CoZnTe2 (P-4m2) was studied in WC, where its magnetization M equals 0.0 μ_B/atom.
Ca1 O6 Ru2 Sr1 (Imm2, #44) (-0.75% uniaxial strain along [100]) was studied in PBEsol, where its DOS near E_F (about ±0.2 eV) equals 0.539 states/eV per atom, its spin polarisation of the electronic states near the Fermi level equals -23.63 %, its maximum spin magnetic moment on a single atom equals 0.955 μB, its strain energy equals 0.415 meV atom⁻¹ and its uniaxial stress σ (positive in tension) equals -1.434 GPa.
Within AM05, H4FeO2Cl2 (C2/m) is found to have a maximum spin magnetic moment on a single atom of 3.572 μB.
Within PBEsol, a sheet of Ge1 Se1 (-1% uniaxial strain in its plane, at right angles to a shortest lattice vector) is found to have an a-axis length of 3.958 Å, a unit-cell parameter b of 4.010 Å, an average nearest-neighbor distance of 2.505 Å, a vertical distance between the top and bottom atoms of 2.660 Å, a shortest bond length from Se to its first coordination sphere of 2.505 Å and a first-shell Se bond distance (max.) of 2.679 Å.
Within MACE-MPA-0 (machine-learned potential), Cd1 Hg4 Mg3 O8 (Pm, #6) is found to have an incompressibility of 65 GPa.
In1 N2 Sc1 (P3m1, #156) was studied in PBEsol, where its mean electronic dielectric constant ε_∞ equals 7.038.
rock-salt AgCl (Fm-3m) was studied in HSE06, where its calculated band gap E_g equals 2.4 eV. When it is measured, the band gap is 3.0 eV.
Ag1 Co1 (Pm-3m, #221) was studied in PBEsol (remark: doubtful: it includes the strain energy of another functional's geometry), where its relative total energy (Cmmm phase taken as zero) equals 52.72 meV atom⁻¹.
Within PBE, In3GaN4 (P3m1) (+0.8% uniaxial strain along [0001]) is found to have an average lateral strain of -0.205 %.
A sheet of SnBi2Te4 was studied in HSE06, where its electron affinity χ equals 4.3 eV.
S2 Se2 Ta1 W1 (P3m1, #156) (+1% biaxial strain in the (0001) plane) was studied in r²SCAN+rVV10, where its DOS near E_F (about ±0.4 eV) equals 0.325 states/eV per atom.
Li4SiCS6 (C2) was studied in PBE, where its harmonic mean of the directional hole effective masses equals 1.077 m_e.
Within HSE06@PBE, Mg3ZnCd2S3Se3 (Cm) (-3% uniaxial strain along [010]) is found to have a calculated lowest direct band-gap energy E_dir of 2.563 eV.
Cr1 Fe11 Y1 (Imm2, #44) was studied in PBE, where its E_form equals 0.0 eV atom⁻¹.
ZrTiO4 (C2/m) (-1.5% biaxial strain in the (001) plane) was studied in PBEsol, where its electron effective mass equals 0.75 m_e.
MgCd2ZnS4 (P3m1) was studied in SevenNet-0+D3(BJ) (machine-learned potential), where its E_form equals -0.9 eV atom⁻¹.
Within LDA, Pt1 Se4 Ti1 (P2/m, #10) (at 4 GPa) is found to have a volume per atom of 19 Å^3/atom.
Within HSE06@PBE, S4 Sn1 Sr2 (Ama2, #40) is found to have a calculated band gap E_g of 3.6 eV.
Within MACE-MPA-0 (machine-learned potential), LiTaO3 (Cmcm) is found to have an E_form of -2.7 eV atom⁻¹. When LiTaO3 (hexagonal, R3c) is measured, the formation enthalpy is -1419.2 kJ/mol (298 K).
Fe1 Ni1 Pd1 Pt1 (Pmmm, #47) (+1% uniaxial strain along [001]) was studied in optB86b-vdW, where its calculated band gap E_g equals 0.0 eV.
SrCl2 (Pnnm) was studied in r2SCAN (remark: without LO-TO splitting), where its highest Γ-point phonon frequency equals 231 cm^-1.
Mn3 Se2 (P4mm, #99) was studied in PET-OMat-S (machine-learned potential) (remark: without LO-TO splitting), where its highest Γ-point phonon frequency equals 276 cm^-1.
As1 Te1 (Fm-3m, #225) (+2.4% uniaxial strain along [111]) was studied in PBE, where its volume per atom equals 26 Å^3/atom.
Within PBEsol, Ge7 Si5 Sn2 (Imm2, #44) (Imm2 order with 43% unlike pairs) is found to have a volume per atom of 23 Å^3/atom.